Simulation summary

LaYCo (Immm, orthorhombic) by r2SCAN-L → V/N 26.1 Å3/atom
SnCd3SeTe3 (R3m) by DFT-PBEsol → V/N 33.0 Å3/atom
BaSnSeTe (Pmm2, orthorhombic) by DFT-PBEsol → V/N 36.0 Å3/atom
Ca2AgAu4Sb3 (P-4m2, tetragonal) by DFT-PBEsol → V/N 23.1 Å3/atom
Hf2S2SeTe (P3m1, trigonal) by rVV10 → V/N 25.4 Å3/atom
Ca2ZnAl (Cmcm, orthorhombic) by DFT-HSE06 → V/N 25.7 Å3/atom
AgCuCdSnSeS3 (P1) by r2SCAN+D3(BJ)-ATM → V/N 23.3 Å3/atom
Li2Ga (Cmcm), +2% uniaxial strain along [010] by DFT-PBEsol → V/N 15.1 Å3/atom; vs observed: unstrained Li2Ga (Cmcm): volume 15.83 Å³/atom (diffraction)
CsCd4P2As (P4/mmm) by MACE-MPA-0 (machine-learned potential) → V/N 28.3 Å3/atom
TiAu4 (I4/m, tetragonal) by EAM (force field) → V/N 17.4 Å3/atom
LuYBi2 (C2/m, monoclinic) by r2SCAN+SOC → V/N 30.5 Å3/atom
Nb2Ni3RhAl6 (I4mm, tetragonal), at 20 GPa by DFT-HSE06 → V/N 12.3 Å3/atom
Ta2MoN3 (R32, rhombohedral) by PET-MAD-S 1.6 (machine-learned potential) → V/N 10.5 Å3/atom
Ni3PdGa8 (Pm-3m, cubic) by DFT-PBEsol → V/N 15.3 Å3/atom
Cs2AcLaSe4 (P2/m, monoclinic) by DFT-r2SCAN → V/N 37.8 Å3/atom
Mg2SiTeSe3 (Cm, monoclinic) by SevenNet-0 (machine-learned potential) → V/N 28.9 Å3/atom
Na2LaScTe4 (P2/m, monoclinic) by DFT-PBEsol → V/N 30.9 Å3/atom
ZrSnNi4 (F-43m), at 2.5 GPa by vdW-DF2 → V/N 14.7 Å3/atom
Cd5S3Te2 (I-4m2, tetragonal), -0.75% uniaxial strain along [001] by optB88-vdW → V/N 29.5 Å3/atom
Mg3Zn3GeO8 (C2/m) by DFT-HSE06 → V/N 10.1 Å3/atom
Rb2LiBi (Cmcm, orthorhombic), +2% biaxial strain in the (001) plane by DFT-r2SCAN → V/N 42.6 Å3/atom
CoRu2Cu (P4/mmm, tetragonal) by DFT-PBEsol → V/N 12.1 Å3/atom
VMn2 (I4/mmm, tetragonal) by DFT-r2SCAN → V/N 11.3 Å3/atom
ScLuTe3 (Cmc2_1, orthorhombic) by rVV10 → V/N 32.6 Å3/atom
YZn2Ge (P4/mmm, tetragonal), +2.4% biaxial strain in the (001) plane by DFT-PBEsol → V/N 18.7 Å3/atom
Ti3RuCd2 (P4/mmm, tetragonal) by vdW-DF → V/N 18.1 Å3/atom
Sr4HfPbO8 (P2/m) by PET-MAD-S 1.6 (machine-learned potential) → V/N 15.3 Å3/atom
C2S (Fddd, orthorhombic) by PBE0+SOC → V/N 13.2 Å3/atom; vs observed: Ca2SiO4 (P21/c): volume 12.36 Å³/atom (diffraction)
WZ aluminum arsenide, at 2 GPa by DFT-HSE06 → V/N 22.3 Å3/atom; vs observed: AlAs (F-43m) at ambient pressure: volume 22.67 Å³/atom (diffraction)
Hf3Zn2In (P4/mmm, tetragonal) by DFT-HSE06 → V/N 19.2 Å3/atom
HfSnS4 (C2/c, monoclinic) by rVV10 → V/N 23.5 Å3/atom
MgNb2Si2 (P4/mbm, tetragonal) by DFT-r2SCAN → V/N 16.0 Å3/atom